Simulation summary

When NbRu₃O₈ (niobium ruthenium oxide) (No. 65) (-1% isotropic strain within the (100) plane) is calculated with PBE, the electronic density of states near the Fermi level (within about 0.4 eV) is 0.538 states/eV per atom, the E_strained − E_unstrained is 3.923 meV atom⁻¹ and the direction-averaged in-plane stress σip (positive for tension) is -5.791 GPa.

When quartz (silica) (No. 154) (uniaxial strain ∥ [0001]: +3%, transverse dimensions constant) is calculated with PBE, the calculated lowest direct band-gap energy E_dir is 5.786 eV. In the lab, unstrained SiO2 (P42/mnm) shows an optical gap of 8.75 eV (single crystal, 290 K, optical absorption threshold).

We ran LDA on intermetallic CuPdNiGa (No. 216) (at 5 gigapascals) and found that its mean atomic volume is 12 Å³ per atom.

When Sn₃S₂Se (No. 12) (atomic ordering with C2/m symmetry) is calculated with PBE, the mean atomic volume is 26 Å³ per atom.

When AgLi₃H₈N₄ (No. 82) (-3% isotropic strain within the (001) plane) is calculated with AM05, the calculated lowest direct band-gap energy E_dir is 2.112 eV.

When monoclinic niobium ditelluride is calculated with PBE+D3(BJ), the smallest separation between any niobium atom and another atom is 2.673 Å.

When NdPrNi12As7 (P-6) is calculated with PBE, the formation enthalpy is -0.5 eV atom⁻¹.

We ran GW (G0W0 from PBEsol) on hexagonal sodium antimonide (No. 194) and found that its calculated lowest direct band-gap energy E_dir is 0.930 eV. When Na3Sb (P63/mmc) is measured, the band gap is 1.1 eV (hexagonal, n-type photocathode).